Within PET-OMat-S (machine-learned potential), tetragonal Ti4WCu3 (P4/mmm, tetragonal) is found to have an elastic stiffness constant C44 of 55.21 GPa, a VRH Poisson's ratio of 0.360, an aggregate compressional wave velocity VP of 4.838 km/s, a polycrystalline shear wave velocity of 2.264 km/s and a ΘD (elastic) of 307.6 K.
orthorhombic KAu2PSe4 (I222, orthorhombic) (under 6 GPa pressure) was studied in r²SCAN+D3(BJ), where its calculated band gap equals 0.3 eV.
Measurements on TaNi3 (Pmmn) find a volume of 12.34 Å³/atom (diffraction). Within SevenNet-0 (machine-learned potential), TaNi3 (P63/mmc) is found to have a V/N of 12 Å3/atom.
Within r²SCAN+D3(BJ), Ca2In2S5 (P-3m1) (-0.8% biaxial strain in the (0001) plane) (remark: without LO-TO splitting) is found to have a highest Γ-point phonon frequency of 426 cm⁻¹.
Within DFT-PBEsol, orthorhombic Al3P2As (Imm2, orthorhombic) (-0.8% equibiaxial strain in (001)) is found to have a ΔE vs. the undeformed cell of 1.058 meV atom⁻¹ and a half-trace of the in-plane stress tensor (compression negative) of -0.979 GPa.
hexagonal ZnAu2Al (P63/mmc, hexagonal) was studied in DFT (LDA), where its N(E) within ~0.2 eV of EF equals 0.200 states/eV per atom.
MoAlB4 (P6/mmm) was studied in hybrid DFT (HSE06), where its minimum optical phonon frequency ω_min at the Γ point (imaginary modes negative) equals 143.2 cm⁻¹.
Within r²SCAN+rVV10, tetragonal IrPdNi2Ge2 (P4mm, tetragonal) is found to have a V/N of 13 Å3/atom.
triclinic BaB2SiTe6 (P1, triclinic) (lattice parameters set to BaB2SiSe6 values) was studied in HLE17, where its calculated band gap equals 1.0 eV.
Within DFT (r2SCAN), monoclinic Li3SbSeS3 (Cm, monoclinic) is found to have a V/N of 23 Å3/atom.
Within vdW-DF-cx, orthorhombic ReRh2 (Cmcm, orthorhombic) (under 7.5 GPa pressure) is found to have a V/N of 14 Å3/atom.
When KCN (Fm-3m) is measured, the refractive index is 1.41 (single crystal, at 589 nm, 298 K). antiferroelectric potassium cyanide was studied in DFT (r2SCAN), where its average high-frequency dielectric constant equals 2.026 and its long-wavelength refractive index n∞ averaged over polarisation directions equals 1.423.
Within DFT (r2SCAN), Be4CdTe5 (I-4m2) is found to have a CBM effective mass of 0.38 m_0.
Within PBEsol+U, tetragonal LuRh2PtB (P4/mmm, tetragonal) is found to have a V/N of 14 Å3/atom.
Within Stillinger-Weber (force field), Zn2HgS3 (I212121) is found to have a minimum optical phonon frequency ω_min at the Γ point (imaginary modes negative) of -203.1 cm⁻¹.
rhombohedral Ti3Mo2Si2C7 (R3m, rhombohedral) (-2.25% equibiaxial strain in (0001)) was studied in DFT (r2SCAN), where its out-of-plane strain ε⊥ for the (0001) orientation equals 1.747 %.
Within DFT-PBEsol, tetragonal V3Ta5 (P4/mmm, tetragonal) (remark: without LO-TO splitting) is found to have a highest Γ-point phonon frequency of 229 cm⁻¹.
Experimentally, Fe2O3 (R-3c) has a highest zone-centre phonon of 614 cm⁻¹ (corundum-type alpha, powder, Raman). Fe2O3 (R-3c) was studied in hybrid DFT (HSE06) (remark: doubtful: the run may have ended in a false, metastable or unconverged electronic or spin state; without LO-TO splitting), where its highest Γ-point phonon frequency equals 729 cm⁻¹.
Within MACE-MPA-0 (machine-learned potential), OsSi2 (Fm-3m) is found to have a minimum optical phonon frequency ω_min at the Γ point (imaginary modes negative) of 211.3 cm⁻¹.
When CuInS2 (tetragonal, I-42d) at ambient pressure is measured, the band gap is 1.5 eV (direct). Within hybrid DFT (HSE06), chalcopyrite copper indium sulfide (under 1.5 GPa pressure) is found to have a calculated Eg^dir of 1.279 eV.
Within revTPSS, rhombohedral Sc2GeTe (R-3m, rhombohedral) is found to have a N(E) within ~0.2 eV of EF of 0.186 states/eV per atom, a mean Fermi speed of 5.976 10⁵ m/s and a relative energy vs. the P63/mmc polymorph of 20.16 meV atom⁻¹.
Within OFR2, cubic ZrW (Fd-3m, cubic) is found to have a V/N of 18 Å3/atom.
Within B3LYP+SOC, orthorhombic Sn3SiO8 (Immm, orthorhombic) is found to have a calculated band gap of 3.7 eV.
Within DFT-PBEsol, tetragonal SrCaSF2 (I4mm, tetragonal) (m/n superlattice, m = 1, n = 1) is found to have a total (electronic + ionic) dielectric constant of 16.
Within DFT (r2SCAN), triclinic Ba2Sb3AsBi2 (P1, triclinic) is found to have an average bond length from Sb to its 2 closest atoms of 2.849 Å.
As measured, PbS (Fm-3m) has a band gap of 0.4 eV (298 K). galena (PbS) (Fm-3m) was studied in DFT (LDA) (remark: doubtful: the gap is so narrow that the bands may be crossed or inverted), where its calculated band gap equals 0.1 eV.
Within DFT (r2SCAN), MgSnAsSb (R3m) is found to have a CBM effective mass of 0.06 m_0.
Within hybrid DFT (HSE06), tetragonal Ba2SeH2 (I4/mmm, tetragonal) ((100)-plane biaxial strain: +1%, cell clamped out of plane) (remark: without LO-TO splitting) is found to have a highest Γ-point phonon frequency of 839 cm⁻¹.
trigonal zinc diarsenide (P-3m1, trigonal) was studied in DFT-PBEsol, where its highest zone-center phonon frequency of the computed cell equals 195.6 cm⁻¹.
Within hybrid DFT (HSE06), monoclinic BaSrSn2S4 (P2/m, monoclinic) (remark: doubtful) is found to have a harmonic mean of the directional hole effective masses of 0.504 m_0.
Within DFT (r2SCAN), tetragonal AuNiSn4 (P4/mmm, tetragonal) is found to have a V/N of 23 Å3/atom.
cubic MgYPt4 (F-43m, cubic) was studied in PET-OMat-S (machine-learned potential), where its aggregate compressional wave velocity VP equals 4.269 km/s, its polycrystalline shear wave velocity equals 2.220 km/s and its ΘD (elastic) equals 281.3 K.